How well do first-principles methods describe rutile-type PdF2?

Volume. Calculations give 14.04 Å³/atom with r2SCAN, 14.2 Å³/atom with SevenNet-l3i5 (machine-learned potential), 14.1 Å³/atom with PBE, 14.56 Å³/atom with MACE-MPA-0 (machine-learned potential), 14 Å³/atom with optB88-vdW, 13.87 Å³/atom with r2SCAN+rVV10, 12.73 Å³/atom with LDA, 14.35 Å³/atom with PET-OMat-S (machine-learned potential), 13.39 Å³/atom with WC, 13.41 Å³/atom with PET-OMAD-S (machine-learned potential), 13.85 Å³/atom with CHGNet 0.3.0 (machine-learned potential), 13.43 Å³/atom with PET-MAD-S 1.6 (machine-learned potential), 14.28 Å³/atom with SevenNet-0 (machine-learned potential) and 13.36 Å³/atom with PBEsol. In the lab it is 13.64 Å³/atom (diffraction) and 13.87 Å³/atom (diffraction).

Néel temperature. Calculations give 301 K with r2SCAN. Experiment gives 217 K (rutile).

Density. Calculations give 5.69 g/cm³ with r2SCAN, 5.76 g/cm³ with r2SCAN+rVV10 and 5.939 g/cm³ with PBEsol. Experiment gives 5.8 g/cm³ (tetragonal), 5.76 g/cm³ (tetragonal, 298 K) and 5.85 g/cm³ (rutile).

Formation energy. Calculations give -1.163 eV/atom with PBE, -1.127 eV/atom with SevenNet-l3i5 (machine-learned potential), -1.245 eV/atom with PET-MAD-S 1.6 (machine-learned potential), -1.016 eV/atom with PBEsol, -1.411 eV/atom with r2SCAN+rVV10 and -1.41 eV/atom with r2SCAN. Measurements give -495 kJ/mol, or -1.71 eV per atom (formation enthalpy, at 298 K, by solution calorimetry).

Lattice constant c. Calculations give 3.57 Å with r2SCAN and 3.46 Å with PBEsol. Measurements give 3.387 Å (rutile type).

Lattice constant a. Calculations give 4.759 Å with r2SCAN and 4.816 Å with PBEsol. In the lab it is 4.931 Å (rutile), 4.94 Å (rutile type), 4.93 Å (rutile) and 4.956 Å (rutile, X-ray powder diffraction).